First-principles data

Task: estimate the PBEsol+DMFT result for ReNiSn in F-43m.
Answer: maximum long-time d-shell magnetic moment in the paramagnetic phase 0.124 μB, instantaneous d-shell moment (maximum over sites) 1.023 μB and QP mass enhancement 1.081

Task: estimate the rSCAN result for NaAlSiO4 in I-4.
Answer: conduction-band effective mass 0.49 mₑ

Q: What does DFT-LDA give for C6H7NSe3 in P2_1/m?
A: The conduction-band effective mass is 1.89 mₑ.

Q: What does DFT (PBEsol) give for TiV2C2 in R-3m?
A: The cell volume per atom is 10.3 Å³/atom.

Q: What does DFT (PBEsol) give for La7O5F11 in C2?
A: The volumetric mass density is 6.103 g/cc, the mean nearest-neighbour distance is 2.362 Å, the a-axis lattice constant is 13.05 Å, the b is 5.720 Å, the c-axis lattice parameter is 9.271 Å and the lattice parameter β (conventional cell) is 97.17 degrees.

Q: What does r2SCAN+SOC give for BaSrNi2Zn2Ge4 in C222 (at 4 GPa)?
A: The calculated band-gap energy is 0.00 eV.

Task: estimate the HSE06 hybrid DFT result for MnPd4Cu3Ni in Fmm2 (P = 2 GPa).
Answer: calculated band-gap energy 0.00 eV

Q: What does DFT (PBEsol) give for YAu2Ga2 in P4/nmm (lattice fixed to that of YCu2Ga2) (remark: doubtful)?
A: The mean density of states in a window of roughly ±0.2 eV centred on E_F is 0.420 states/eV per atom.

Task: estimate the DFT-LDA result for Co2AgSn4 in R-3m.
Answer: cell volume per atom 18.6 Å³/atom

Q: What does DFT-LDA give for Co4Ru5 in I4/mmm (+2% uniaxial strain along [110])?
A: The mean density of states in a window of roughly ±0.2 eV centred on E_F is 1.264 states/eV per atom.

Q: What does ωB97X give for LiInO2 in R-3m?
A: The calculated band-gap energy is 7.93 eV.
In experiments on LiInO2 (I41/amd), the optical gap is 4.0 eV (from a Tauc plot, at an unstated temperature, by diffuse reflectance, on a powder).

Q: What does r2SCAN+rVV10 give for C4H5BrClN3 in P-1 (+4.5% biaxial strain in the (001) plane)?
A: The cell volume per atom is 12.2 Å³/atom.
When unstrained C4H5BrClN3 (P-1) is measured, the volume is 11.97 Å³/atom (158 K, diffraction).

Task: estimate the CAM-B3LYP result for Sc3CuSnSe7 in P63.
Answer: calculated minimum direct energy gap 4.581 eV

Q: What does DFT (PBEsol) give for Pr2Zr2O5S2 in I4/mmm (P = 7.5 GPa)?
A: The cell volume per atom is 16.2 Å³/atom.

Q: What does MS1 give for SrBi2O6 in P-31m (uniaxial strain ε = +2% along [11-20])?
A: The photon energy at which the absorption coefficient reaches 10 μm⁻¹ is 2.535 eV, the reflectivity at 589 nm is 18.30 %, the real part of the complex refractive index at 589 nm is 2.482, the optical extinction coefficient at a wavelength of 589 nm is 0.166, the real part of the complex refractive index at 193 nm is 2.064 and the optical extinction coefficient at a wavelength of 193 nm is 0.675.

Task: estimate the r2SCAN meta-GGA result for La2Ag3Ni in Pmm2.
Answer: a-axis lattice constant 3.788 Å, b 4.725 Å, c-axis lattice parameter 7.886 Å, volumetric mass density 7.768 g/cc and mean nearest-neighbour distance 2.771 Å

Q: What does DFT (PBEsol) give for Ni3HgAl2 in P4/mmm (lattice fixed to that of Ni3ZnAl2)?
A: The mean density of states in a window of roughly ±0.2 eV centred on E_F is 0.425 states/eV per atom.

Q: What does r2SCAN+D3(BJ) give for CaTiF5 in C2/c?
A: The maximum atom-resolved spin moment is 0.754 μB.

Task: estimate the SCAN result for Li4Zn3 in I4/mmm (remark: doubtful: it includes the strain energy of another functional's geometry).
Answer: E_f -0.13 eV atom⁻¹

Q: What does r2SCAN meta-GGA give for HgGeTe in Pmn2_1?
A: The E_f is 0.03 eV atom⁻¹.

Task: estimate the DFT (PBEsol) result for Ti2Co2Ag in P4/mbm (lattice fixed to that of Hf2Co2Ag).
Answer: calculated band-gap energy 0.00 eV

Task: estimate the DFT (PBEsol) result for Al2SnO5 in Pnnm.
Answer: conduction-band effective mass 0.37 mₑ

Q: What does HSE06 hybrid DFT give for Sr2TiRuO6 in P4/mmm (P4/mmm-type order, 33% pairs of dissimilar atoms)?
A: The mean density of states in a window of roughly ±0.4 eV centred on E_F is 0.289 states/eV per atom.

Task: estimate the PET-OMat-S (machine-learned potential) result for LiTmS2 in R-3m.
Answer: lowest optical-branch frequency at the BZ center (negative for an imaginary mode) 132.7 cm^-1